Simulation summary

wurtzite CdTe (space group P63mc) was studied in rSCAN, where its calculated band gap equals 1.06 eV. In experiments on CdTe (P63mc), the band gap is 1.47 eV (film, UV-Vis absorption). BaSrHf2O6 (space group P4/mmm) was studied in HSE06@PBE, where its calculated smallest direct gap equals 5.681 eV. Within DFT-PBE, CrNiAl (space group Amm2) is found to have a largest spin moment on one atom of 2.870 μB. Mn2CdZnO4 (space group P4/mmm) (on the lattice of Mg2CdZnO4) was studied in DFT-PBE, where its mean distance to the nearest neighbour equals 2.227 Å and its mean distance from the Mn site to its 6 nearest neighbours equals 2.228 Å. Within DFT-PBE, ordered W0.75Mo0.25O3 (space group R-3) ((11-20) biaxial strain, ε = +1%) is found to have an energy relative to the unstrained cell of 3.286 meV/atom and a mean in-plane stress, positive in tension of 4.018 GPa. Within TPSS, CuAu-ordered In0.5Ga0.5Sb (+1.8% shear, axes [100] and [001]) is found to have a calculated band gap of 0.00 eV. In experiments on unstrained In0.5Ga0.5Sb (alloy, F-43m), the band gap is 0.43 eV. Within PET-MAD-S 1.6 (machine-learned potential), PbZnSe2 (space group I4/mcm) is found to have a lowest optical phonon at the zone centre (negative if imaginary) of -50.18 cm⁻¹. Within DFT-PBEsol, Th3Al2 (space group P4/mbm) ((001) biaxial strain, ε = +3%) (remark: without LO-TO splitting) is found to have a highest zone-center phonon frequency of 295 cm⁻¹. Within PBE+D3(BJ), TaSTe (space group R3m) is found to have a density of states within about 0.2 eV of the Fermi level of 0.970 states/eV per atom and a mean Fermi velocity of 2.185 10⁵ m/s. Within PET-OMat-S (machine-learned potential), Rb2Mg2SbBi (space group P4mm) is found to have a lowest optical phonon at the zone centre (negative if imaginary) of 55.18 cm⁻¹. Ge2As2Te5 (space group P-3m1) (ε_biax = +2.4% in the (0001) plane, all other strains zero) was studied in HSE03, where its calculated smallest direct gap equals 0.599 eV. Within MACE-MPA-0 (machine-learned potential), cubic Sr2MgMoO6 is found to have a volume of 12.8 Å³ per atom. Measurements on Sr2MgMoO6 (P-1) find a volume of 12.27 Å³/atom (diffraction). A freestanding sheet of PbBrI was studied in PW91, where its mean electron effective mass equals 0.30 electron masses. Within DFT-PBE, a sheet of Ti2Te3S (+3% biaxial strain in its plane) is found to have a work function of 5.14 eV. MgCdS2 (space group P3m1) was studied in PBE+D4, where its volume equals 23.7 Å³ per atom. HfNb2CN2 (space group P3m1) (+6.75% shear, axes [1-100] and [0001]) was studied in DFT-PBEsol, where its density of states within about 0.2 eV of the Fermi level equals 0.388 states/eV per atom, its energy relative to the unstrained cell equals 36.22 meV/atom and its shear stress equals 15.68 GPa. Within MACE-MPA-0 (machine-learned potential), CaCeZr2O7 (space group Imma) ((100) biaxial strain, ε = -1.5%) is found to have an energy relative to the unstrained cell of 5.321 meV/atom and a mean in-plane stress, positive in tension of -4.157 GPa. TaReTe4 (space group P-6m2) was studied in rev-vdW-DF2, where its formation energy equals -0.07 eV per atom. Within EAM (force field), Co3NiCu2 (space group Cm) (+2% uniaxial strain along [010], other dimensions held) is found to have an energy relative to the unstrained cell of 3.391 meV/atom and a uniaxial stress, positive in tension of 4.574 GPa. LiPbTiH6 (space group P4/nmm) was studied in PET-OMat-S (machine-learned potential), where its volume equals 11.6 Å³ per atom. BaHI (space group P4/nmm) was studied in DFT (LDA), where its volume equals 26.4 Å³ per atom. In the lab, BaHI (P4/nmm) shows a volume of 28.73 Å³/atom (diffraction). Within SCAN, ordered Mo5Ge1.5Si1.5 (space group Fmm2) (under uniaxial strain of -2.4% in the [100] direction) is found to have a calculated band gap of 0.00 eV. Within DFT-PBE, SiO2 (space group P6_322) (at 6 gigapascals) (remark: doubtful) is found to have a lowest optical phonon at the zone centre (negative if imaginary) of -65.62 cm⁻¹. ordered Ge0.75Sn0.25 (space group P3m1) was studied in GFN1-xTB (tight binding), where its volume equals 26.1 Å³ per atom.